First-principles data

FeCo3Pd2 (space group P3m1, trigonal) by PBE -> DOS within ~0.4 eV of E_F 1.025 states/eV per atom, spin polarization P close to the Fermi level -46.87 %, highest spin moment of any atom 2.873 μB
RuTiV2O8 (space group Cm, monoclinic), fixed HfTiV2O8 cell by PBE -> DOS within ~0.4 eV of E_F 0.318 states/eV per atom, spin polarization P close to the Fermi level 34.19 %, highest spin moment of any atom 0.432 μB
W2TaReS8 (space group P-6m2) by PBE+D3(BJ) -> DOS within ~0.4 eV of E_F 0.365 states/eV per atom, spin polarization P close to the Fermi level 13.17 %, highest spin moment of any atom 0.389 μB
Sr3Fe2O5Br2 (space group I4/mmm, tetragonal) by PBE -> DOS within ~0.4 eV of E_F 0.284 states/eV per atom, spin polarization P close to the Fermi level -26.36 %, highest spin moment of any atom 3.599 μB [measured: ordered moment 4.07 μB (for Fe, at 2 K, by neutron diffraction, on a powder)]
orthorhombic PdS2 by rVV10 -> DOS within ~0.4 eV of E_F 0.167 states/eV per atom
Cr5Te8 (space group C2/m, monoclinic), (001) plane strained biaxially by +1% by LDA (remark: doubtful) -> DOS within ~0.4 eV of E_F 0.489 states/eV per atom
MoVSn2Se8 (space group P2/m, monoclinic) by PBE -> DOS within ~0.4 eV of E_F 0.580 states/eV per atom
ZnCdNi4O8 (space group F-43m, cubic), non-spin-polarized by PBEsol (remark: doubtful) -> DOS within ~0.4 eV of E_F 0.782 states/eV per atom
Ba2CuB6O12 (space group R-3, rhombohedral) by rev-vdW-DF2 (remark: doubtful) -> DOS within ~0.4 eV of E_F 0.135 states/eV per atom, spin polarization P close to the Fermi level -94.37 %
Ti2AlC4 (space group Fd-3m, cubic), at 9 GPa by PBEsol -> DOS within ~0.4 eV of E_F 0.458 states/eV per atom
Pt2NiAg2Cu7 (space group Pmm2, orthorhombic) by AM05 -> DOS within ~0.4 eV of E_F 0.462 states/eV per atom
InLiO (space group P4/mmm, tetragonal) by r2SCAN -> DOS within ~0.4 eV of E_F 0.130 states/eV per atom
ordered Ta0.875Nb0.125C (space group C2/m, monoclinic), under biaxial strain of +2% in the (001) plane, other dimensions fixed by PBE -> DOS within ~0.4 eV of E_F 0.340 states/eV per atom, strain energy 20.60 meV per atom, average in-plane normal stress (+ tensile, − compressive) 14.05 GPa
AlB5N4Sb2 (space group Cm, monoclinic) by r2SCAN (remark: doubtful) -> DOS within ~0.4 eV of E_F 0.064 states/eV per atom
NaNbOH3 (space group P-1, triclinic), at 9 GPa by PBEsol -> DOS within ~0.4 eV of E_F 0.238 states/eV per atom
Sn4S6TeSe (space group Pm, monoclinic) by LDA -> DOS within ~0.4 eV of E_F 0.130 states/eV per atom
Si2CGe (space group P3m1, trigonal), uniaxial [1-100] strain of +2.25% by GFN1-xTB (tight binding) -> DOS within ~0.4 eV of E_F 0.175 states/eV per atom
B2NP (space group P3m1, trigonal) by PBE+D3 -> DOS within ~0.4 eV of E_F 0.231 states/eV per atom
AlB5P6 (space group Amm2, orthorhombic), at 1 GPa by r2SCAN -> DOS within ~0.4 eV of E_F 0.058 states/eV per atom
Ca4In2Mn2O11 (space group P4/mmm, tetragonal) by PBE (remark: not the ground state) -> DOS within ~0.4 eV of E_F 0.113 states/eV per atom, spin polarization P close to the Fermi level 85.94 %, highest spin moment of any atom 2.263 μB
Ag5In3Bi4 (space group Pmm2, orthorhombic), fixed Ag5In3Sb4 cell by PBEsol -> DOS within ~0.4 eV of E_F 0.374 states/eV per atom
Hf2Ni3Si4 (space group Cmce, orthorhombic), under biaxial strain of +3% in the (001) plane, other dimensions fixed by PW91 -> DOS within ~0.4 eV of E_F 0.439 states/eV per atom
ZrMn2 Laves phase, non-spin-polarized by PBE -> DOS within ~0.4 eV of E_F 1.360 states/eV per atom
CsMoF3 (space group Pm-3m, cubic), fixed CsMnF3 cell by PBE (remark: doubtful) -> DOS within ~0.4 eV of E_F 0.771 states/eV per atom
Au3AgSn4 (space group Pmma, orthorhombic) by PBE -> DOS within ~0.4 eV of E_F 0.369 states/eV per atom
AlVC2 (space group P3m1) by AM05 -> DOS within ~0.4 eV of E_F 0.364 states/eV per atom, highest spin moment of any atom 0.019 μB
Co4NiGe10 (space group I4/mmm, tetragonal) by r2SCAN -> DOS within ~0.4 eV of E_F 0.355 states/eV per atom
LiMg6MnO8 (space group P4/mmm, tetragonal), (100) plane strained biaxially by +2% by r2SCAN -> DOS within ~0.4 eV of E_F 0.034 states/eV per atom, spin polarization P close to the Fermi level 99.97 %, highest spin moment of any atom 3.341 μB
TaNbC (space group P3m1), P3m1 order with 40% unlike pairs by PBE -> DOS within ~0.4 eV of E_F 0.377 states/eV per atom
MnCoNi (space group I4mm, tetragonal) by LDA -> DOS within ~0.4 eV of E_F 1.306 states/eV per atom, highest spin moment of any atom 1.869 μB
NbWAl10 (space group P312, trigonal), under biaxial strain of +1.5% in the (0001) plane, other dimensions fixed by revTPSS (remark: doubtful) -> DOS within ~0.4 eV of E_F 0.316 states/eV per atom
Ge3P4 (space group Fd-3m, cubic) by PBEsol (remark: doubtful) -> DOS within ~0.4 eV of E_F 0.483 states/eV per atom